Computed values

formula, space group, observed, theory, average volume per atom [Å^3/atom]
Rb3TlBe2F8, P-3m1, -, r2SCAN0, 18
Cu₃Mo₂O₈(OH)₂, "P-1, triclinic", "volume 12.19 Å³/atom (296 K, diffraction)", r2SCAN+U, 12
Hf₆CoAl₂, "P-62m, hexagonal", -, r2SCAN meta-GGA, 19
Y₂CrO₆, "I-42m, tetragonal", -, r2SCAN meta-GGA, 14